Simulation summary

## Al1 Co1 Ir1 Ti1 (#216), at 16 GPa
WC results
V/N: 12.4 A^3/atom

## Pb3 S2 Se2 Sn1 (#65)
optPBE-vdW results
V/N: 28.5 A^3/atom

## Ag3 Au1 Pt2 (#123), at 3 GPa
DFT-HSE06 results
V/N: 16.3 A^3/atom

## Ge2 W1 (#139)
DFT (LDA) results
V/N: 14.6 A^3/atom

## ordered Ir2Ge0.5Si0.5 (#123)
DFT-r2SCAN results
V/N: 15.2 A^3/atom

## Au4 Sc1 Y1 (#12)
SG4 results
V/N: 19.0 A^3/atom

## Al5 Cu1 La1 (#123)
PET-OMAD-S (machine-learned potential) results
V/N: 18.6 A^3/atom

## zinc-blende ZnS (F-43m), -3% biaxial strain in the (111) plane
PET-MAD-S 1.6 (machine-learned potential) results
V/N: 18.8 A^3/atom
experiment: unstrained ZnS (F-43m): volume = 19.84 Å³/atom (diffraction)

## Ir1 La2 Ni1 (#8)
HSE12 results
V/N: 28.1 A^3/atom

## C1 Si2 (#12)
GFN1-xTB (tight binding) results
V/N: 14.4 A^3/atom

## Ge5 S1 Se1 Te3 (#8), -1% biaxial strain in the (001) plane
HISS+SOC results
V/N: 25.6 A^3/atom

## BaTe (Pm-3m), -1.5% biaxial strain in the (001) plane
vdW-DF-cx results
V/N: 36.1 A^3/atom
experiment: unstrained BaTe (Fm-3m): volume = 42.62 Å³/atom (diffraction)